Calculated properties

CdPt2Al (P4/mmm, no. 123) | WC (remark: doubtful: it includes the strain energy of another functional's geometry) | formation enthalpy -0.74 eV atom⁻¹
Hf3Pt2NiAl3 (P-62m), +2.4% uniaxial strain along [0001], other dimensions held | MS2 | theoretical band gap E_g 0.00 eV
NpGa2 (Fd-3m, no. 227) | HSEsol | DOS within ~0.2 eV of E_F 0.383 states/eV per atom | spin polarization around the Fermi energy -10.61 % | highest spin moment of any atom 3.822 μB [experiment: NpGa2 (P6/mmm): ordered moment = 2.39 μB (for Np, Mössbauer spectroscopy and magnetization)]
CuGaSeTe (R3m, no. 160) | r2SCAN+D3(BJ) | DOS within ~0.2 eV of E_F 0.494 states/eV per atom
AuGa3As2Se2 (P-4m2, no. 115) | MACE-MPA-0 (machine-learned potential) | formation enthalpy -0.33 eV atom⁻¹
rutile TaO2 (P42/mnm), -3.6% biaxial strain in the (110) plane | DFT-PBEsol | mean atomic volume 11.0 A^3/atom [experiment: unstrained TaO2 (I41/a): volume = 11.31 Å³/atom (diffraction)]
CrMoMn2Rh12 (I4/mmm) | PET-OMat-S (machine-learned potential) (remark: without LO-TO splitting) | highest phonon wavenumber at q = 0 (without LO–TO splitting) 238 cm⁻¹
InAl5As4Bi2 (P3m1) | DFT (r2SCAN) | mean atomic volume 26.5 A^3/atom
Ba2DyBiO6 (Fm-3m, no. 225), at a pressure of 8 GPa | DFT-PBEsol | lattice constant a 8.428 Å | crystallographic density D_x 8.233 g/cm³ | mean NN distance 2.268 Å | minimum first-shell coordination distance d_min of Ba 2.980 Å | largest Ba–ligand distance in the first coordination shell 2.980 Å | volume change -5.453 % [experiment: Ba2DyBiO6 (Fm-3m) at ambient pressure: a = 8.583 Å (diffraction)]
MgSn3O4 (I4mm, no. 107), shear strain of +1.2% between the [110] and [001] directions | r2SCAN+D3(BJ) | conduction-band effective mass 0.46 m₀
Mg2NiO3 (P-3m1, no. 164) | SevenNet-l3i5 (machine-learned potential) | mean atomic volume 9.5 A^3/atom
full-Heusler MnCo2Ge, +2% (111) biaxial strain, out-of-plane dimension fixed | HISS | DOS within ~0.2 eV of E_F 0.316 states/eV per atom | spin polarization around the Fermi energy -44.21 % | highest spin moment of any atom 4.259 μB [experiment: unstrained MnCo2Ge (Fm-3m): ordered moment = 3.25 μB (for Mn, XMCD)]
Zr4Te5S (C2/m) | DFT (r2SCAN) (remark: doubtful) | DOS within ~0.2 eV of E_F 0.341 states/eV per atom
Mg2Al2Te5 (P-3m1) | HSE12s | theoretical minimum direct energy gap 1.546 eV
ScGaAl2O6 (P-3m1, no. 164) | MACE-MPA-0 (machine-learned potential) | bulk modulus 193 GPa
Co6HfGe4 (P-6m2, no. 187) | DFT (r2SCAN) | mean atomic volume 12.6 A^3/atom
Li2HgSiSe3Te (P1, no. 1), P1 ordering, 67% unlike pairs | r2SCANh (remark: doubtful: it includes the strain energy of another functional's geometry) | energy relative to the Cm ordering -7.910 meV atom⁻¹
Ag2CdGeSeTe3 (Cm, no. 8), Cm ordering, 50% unlike pairs | DFT-PBEsol | mean atomic volume 29.7 A^3/atom
cubic UNi2Sn | hybrid DFT (HSE06) | bulk modulus 131 GPa
half-Heusler URhSb | DFT-PBEsol | lattice constant a 6.467 Å | crystallographic density D_x 11.36 g/cm³ | mean NN distance 2.800 Å [experiment: a = 6.531 Å (MgAgAs type, powder, X-ray diffraction)]
Sn (Cmcm, no. 63), +3% (001) biaxial strain, out-of-plane dimension fixed | DFT (LDA) | DOS within ~0.4 eV of E_F 0.171 states/eV per atom
NaBiS2 (R3m, no. 160) | TM | mean atomic volume 23.8 A^3/atom
Ag (Fm-3m), +1.5% biaxial strain in the (110) plane | DFT-PBEsol | DOS within ~0.2 eV of E_F 0.265 states/eV per atom | mean Fermi speed 14.13 10⁵ m/s | strain energy E_s 3.873 meV atom⁻¹ | average in-plane stress (tensile positive) 2.627 GPa
Y4FeRuCo2 (Pm), +1.5% biaxial strain in the (010) plane, other dimensions held | DFT-PBEsol | magnetization M 0.26 μ_B/atom